According to r²SCAN+U, MnP<sub>4</sub>O<sub>11</sub> (space group P-1) has a volume of 13.1 Å³/atom. Experimentally, it has a volume of 12.91 Å³/atom (diffraction).
At the r²SCAN level, sodium yttrium bromide (Na<sub>3</sub>YBr<sub>6</sub>) (space group P2<sub>1</sub>/c) shows a volume of 29.6 Å³/atom.